Simulation summary

When Nb5Ge2B [I4/mcm, no. 140] is calculated with r2SCAN meta-GGA, the spin polarisation of the current, negative for the minority spin is 0.0 %, the lowest plasma frequency of any direction is 2.91 eV, the highest plasma frequency of any direction is 4.09 eV, the resistivity times mean free path is 18.0 10⁻¹⁶ Ω m², the resistivity times mean free path, along the best axis is 14.0 10⁻¹⁶ Ω m² and the resistivity times mean free path, along the worst axis is 21.1 10⁻¹⁶ Ω m². We ran r2SCAN meta-GGA on LuRh [Pm-3m, no. 221] and found that its resistivity at 300 K of a square wire 8 nm wide in r2SCAN is 16.6 μΩ cm. We ran r2SCAN meta-GGA on zinc-blende BeTe (remark: without LO-TO splitting) and found that its highest zone-center phonon frequency is 455 cm⁻¹. When BeTe (F-43m) is measured, the highest zone-centre phonon is 461 cm⁻¹ (film, Raman scattering). We ran PBE0 on LuAlF6 [Fm-3m, no. 225] and found that its net magnetic moment is 0.0 μB per atom. We ran r2SCAN meta-GGA on Na2PbS2 [P-3m1, no. 164] and found that its volume is 24 Å³ per atom. When Hg3O2Cl2 [P21/c, no. 14] is calculated with r2SCAN+rVV10, the density is 8.61 g/cm³, the energy above competing phases is -2 meV/atom and the cohesive energy is 2.14 eV/atom. In the lab, Hg3O2Cl2 (P21/c) shows a density of 8.53 g/cm³ (black monoclinic). When SrHgBiH [P3m1, no. 156] is calculated with HSE06 hybrid DFT, the calculated band gap is 0.1 eV. When CsTi4Cu2Bi2 [P4/mmm, no. 123] is calculated with r2SCAN meta-GGA, the spin polarisation of the current, negative for the minority spin is 0.0 %, the lowest plasma frequency of any direction is 0.31 eV, the highest plasma frequency of any direction is 2.98 eV, the resistivity times mean free path is 31.2 10⁻¹⁶ Ω m², the resistivity times mean free path, along the best axis is 21.1 10⁻¹⁶ Ω m² and the resistivity times mean free path, along the worst axis is 807.0 10⁻¹⁶ Ω m². We ran r2SCAN meta-GGA on CsLuGeO4 [Pna21, no. 33] and found that its calculated least direct gap is 4.19 eV. When tetragonal PdBi2 is calculated with r2SCAN+rVV10, the density is 11.79 g/cm³, the energy above competing phases is 49 meV/atom, the cohesive energy is 3.35 eV/atom and the states at Fermi level is 0.42 per eV per atom. In experiments on it, the density is 11.87 g/cm³ (β, X-ray density). When SrHf3P4 [R-3m] is calculated with phonons alone in PBEsol, at 300 K, the mean free path of electrons at 300 K is 6.8 nm. When TlNi2Se3 [R-3m, no. 166] is calculated with r2SCAN+rVV10, the formation energy is -0.4 eV per atom. We ran the Wannier-Mott model (on r2SCAN's masses and permittivity) on SrCd2Br3Cl3 [P31m] and found that its binding energy of the exciton by the Wannier-Mott model is 0.373 eV and its radius of the exciton by the Wannier-Mott model is 5.9 Å. We ran r2SCAN meta-GGA on NaTmPb2 [P4/mmm, no. 123] (remark: 4f moments left out) and found that its largest atomic moment is 0.13 μB, its magnetisation is 0.02 T, its size of the spin polarisation at Fermi level is 3 % and its lead of parallel spins over the best other order is 11 meV per magnetic atom. We ran HSE06 hybrid DFT on WOCl4 [I4, no. 79] and found that its calculated band gap is 2.9 eV. We ran r2SCAN meta-GGA on Cs2Te4O9 [R3m, no. 160] and found that its formation energy is -1.2 eV per atom. We ran HSE06 hybrid DFT on BaMgAs2O7 [P21/c, no. 14] and found that its calculated least direct gap is 5.74 eV. We ran isotropic Eliashberg theory in PBEsol on Zr3Bi [Pm-3n] and found that its superconducting temperature by isotropic Eliashberg theory is 12.1 K. In experiments on Zr3Bi (Pm-3n), the superconducting temperature is 3.4 K (A15, synthesised at high pressure). When Au2Zn2Sn [I4/mmm, no. 139] is calculated with DFT (PBEsol), the volume is 18 Å³ per atom. We ran r2SCAN meta-GGA on Li3RhH4 [I4/mmm, no. 139] and found that its net magnetic moment is 0.0 μB per atom. When KCa2Cu2 [P-6m2, no. 187] is calculated with phonons alone in r2SCAN, at 300 K, the mean free path of electrons at 300 K in r2SCAN is 25.4 nm. We ran r2SCAN meta-GGA on La2MgPtO6 [P21/c] and found that its formation energy is -2.8 eV per atom. When AlSi3As [Cc, no. 9] is calculated with r2SCAN+rVV10 with independent particles and r2SCAN+rVV10's gap, where absorption reaches 1 per μm (remark: by direct transitions alone, 0.73 eV above the indirect gap), the photon energy at which absorption reaches 1 per μm is 1.49 eV. We ran r2SCAN meta-GGA on B1 LaP and found that its formation energy is -1.8 eV per atom. Experiment gives it a formation enthalpy of -72.2 kcal/mol (NaCl type). We ran HSE06 with spin-orbit coupling on TlAgSe [Pnma, no. 62] and found that its excess of the least direct gap over the band gap by HSE06 with spin-orbit coupling is 0.10 eV and its narrowing of HSE06's band gap by spin-orbit coupling is 0.15 eV. We ran r2SCAN+rVV10 on BaBiI [I4/mmm, no. 139] and found that its density is 6.81 g/cm³, its cohesive energy is 3.57 eV/atom and its states at Fermi level is 0.145 per eV per atom. We ran r2SCAN meta-GGA on TlAlO2 [I-42d, no. 122] and found that its hole mass in the heaviest direction is 5.44 mₑ, its holes' distance to the next band at their edge is 0.52 eV, its electrons' least distance to the next band, among the states near their edge is 1.10 eV and its holes' least distance to the next band, among the states near their edge is 0.37 eV. When BiSbO3 [P21/c, no. 14] is calculated with r2SCAN meta-GGA, the volume is 18 Å³ per atom. We ran HSE06 hybrid DFT on Ba2BiNbO6 [R-3, no. 148] and found that its calculated least direct gap is 3.19 eV, its density is 7.14 g/cm³ and its energy above competing phases is 38 meV/atom. Measurements on Ba2BiNbO6 (double perovskite, R-3) find a smallest direct gap of 3.24 eV (film, UV-vis transmission and reflection). When InMo6S8 Chevrel phase is calculated with r2SCAN+rVV10, the share of sunlight that a flat surface absorbs is 57 %, the plasmonic quality −ε1/ε2 at 633 nm is 0.00, the reflectance at 633 nm is 45 %, the transmittance of daylight through a film 10 nm thick is 31 %, the contrast of the reflectance between polarisations at 633 nm is 12 points and the ratio of the second-greatest to the greatest of the three principal plasma energies is 0.70. When Th2O2SeS [P4/nmm, no. 129] is calculated with r2SCAN meta-GGA, the calculated band gap is 1.2 eV. We ran crystal optics for second-harmonic generation (r2SCAN+rVV10's bands, shifted to HSE06's gap) on PbThF6 [P-6m2, no. 187] (wavelength: 1064) and found that its walk-off of the best phase-matched direction at 1064 nm is 0.7 degrees, its birefringence at 1064 nm is 0.023 and its shortest phase-matched harmonic is 450 nm.